DFT results

When Ta₂Fe₄InGa in P4/mmm, tetragonal is calculated with DFT-r2SCAN, the bulk modulus B0 is 157 GPa.
When magnesium antimonide in P3̄m1, trigonal is calculated with DFT-r2SCAN, the bulk modulus B0 is 46 GPa. Measurements on Mg3Sb2 (P-3m1) find a bulk modulus of 38 GPa (trigonal CaAl2Si2-type, 300 K, equation of state fit to powder XRD).
When CaCu₂O₄ in I4₁/a, tetragonal is calculated with DFT-r2SCAN, the bulk modulus B0 is 132 GPa.
When Cs2TlSb7 in P-1 is calculated with r2SCAN+rVV10, the bulk modulus B0 is 10 GPa.
When Ti₃Ge in Pm3̄m, cubic is calculated with r2SCAN+rVV10, the bulk modulus B0 is 135 GPa.
When GeB₂Te in I4̄2d, tetragonal is calculated with DFT-r2SCAN, the bulk modulus B0 is 106 GPa.
When BaRuO₄ in P2₁/c, monoclinic is calculated with DFT-r2SCAN, the bulk modulus B0 is 49 GPa.
We ran DFT-r2SCAN on InPS₄ in I4̄, tetragonal and found that its bulk modulus B0 is 22 GPa.